crystal  symmetry  system  lab value  method  remark  result
MnBiVO5  P1  -  MnBiVO5 (P-1): band gap 1.8 eV (powder, diffuse reflectance)  DD-r²SCANH  -  calculated maximum gap around the Fermi energy 3.747 eV; calculated energy gap between occupied and unoccupied states 3.747 eV; highest spin moment of any atom 4.397 μB
monoclinic OsRuTe4  P2/m  -  -  LC-ωPBE  -  calculated maximum gap around the Fermi energy 5.174 eV; calculated energy gap between occupied and unoccupied states 5.174 eV
ilmenite-type zinc metasilicate  -  -  -  DD-RSH-CAM  -  calculated maximum gap around the Fermi energy 7.902 eV; calculated energy gap between occupied and unoccupied states 7.902 eV
orthorhombic InGd3O6  Cmc2_1  Sn_{In} center, 1 of 4 replaced  -  HSE06 hybrid DFT  doubtful: the cell isn't fully relaxed  calculated maximum gap around the Fermi energy 2.349 eV; calculated energy gap between occupied and unoccupied states 0.893 eV; net μ_spin per cell 85 μB; highest spin moment of any atom 6.948 μB